First-principles data

hcp Li [P6<sub>3</sub>/mmc] (strained +1.8% in shear between [11-20] and [1-100]) was studied in PBE (remark: without LO-TO splitting), where its ω<sub>max</sub>(Γ) equals 320 cm^-1.
BaSrMgReO<sub>6</sub> [F-43m] (uniaxially strained by +1.5% along [001]) was studied in PET-OMat-S (machine-learned potential), where its atomic volume equals 13.3 Å^3/atom.
barium chloride (BaCl<sub>2</sub>) [Pnma] was studied in PBEsol, where its lattice constant a equals 7.761 Å, its b lattice parameter equals 4.675 Å, its unit cell dimension c equals 9.331 Å, its volumetric mass density equals 4.085 g cm⁻³, its average nearest-neighbour interatomic distance equals 3.079 Å and its shortest Cl nearest-neighbour distance equals 3.030 Å. Experiment gives it a = 7.878, b = 4.731, c = 9.415 Å (diffraction, on the paper's own axes) and a density of 3.9 g/cm³ (298 K).
CsCl-type CaPd was studied in SCAN, where its D(E) averaged from about 0.2 eV below to about 0.2 eV above E<sub>F</sub> equals 0.358 states/eV per atom.
GeSi11 [Cm] (-0.8% biaxial strain in the (001) plane) was studied in Tersoff (force field), where its atomic volume equals 20.0 Å^3/atom.
InAlSb2 [P3m1] was studied in PBEsol, where its calculated min. direct gap equals 0.408 eV.
zirconium tungsten molybdenum sulfide (ZrWMo<sub>2</sub>S<sub>8</sub>) [Pmm2] (uniaxially strained by -2% along [100]) was studied in PBE+D3(BJ), where its largest S–ligand distance in the first coordination shell equals 2.557 Å and its mean ε<sub>trans</sub> equals 0.361 %.
MgMn2Se3 [Cmcm] (-1.5% biaxial strain in the (001) plane) was studied in PBE, where its maximum site-projected spin moment equals 3.990 μ_B, its energy difference ΔE with respect to the unstrained lattice equals 3.627 meV per atom and its average of the two in-plane principal stresses (tension taken as positive) equals -1.902 GPa.
molybdenum iron boride (MoFeB<sub>8</sub>) [C2/m] was studied in PBE, where its atomic volume equals 8.0 Å^3/atom.
Zr6NiZn [Pm-3] (+0.8% uniaxial strain along [111]) was studied in PET-MAD-S 1.6 (machine-learned potential), where its atomic volume equals 20.2 Å^3/atom.
Within RPBE, NaLaHf2S6 [Amm2] is found to have an average electron effective mass of 0.40 m_e.
WV2MoO10 [P-4] (+2% uniaxial strain along [100], other dimensions held) was studied in PBEsol (remark: doubtful: the k-mesh, or the interpolation on it, may be too coarse), where its magnetic moment per atom equals 0.13 μB per atom.
Within r2SCAN, K3NaMnCl6 [R-3c] (spins alternating (0001) planes) is found to have a magnetic moment per atom of 0.00 μB per atom.
corundum-type In<sub>2</sub>O<sub>3</sub> was studied in PBE, where its average electron effective mass equals 0.16 m_e. Experiment gives In2O3 (cubic, Ia-3) an electron mass of 0.3 m_e.
Within PW91, a 2D sheet of W<sub>3</sub>MoS<sub>7</sub>Te (-1.2% in-plane biaxial strain) (remark: doubtful) is found to have an electron affinity χ of 3.59 eV.
ordered Si<sub>0.5</sub>Ge<sub>0.5</sub>O<sub>2</sub> [Cmmm] (biaxially strained by -1.5% in the (001) plane) was studied in rigid-ion Morse (force field), where its energy difference ΔE with respect to the unstrained lattice equals 6.287 meV per atom and its average of the two in-plane principal stresses (tension taken as positive) equals -7.818 GPa.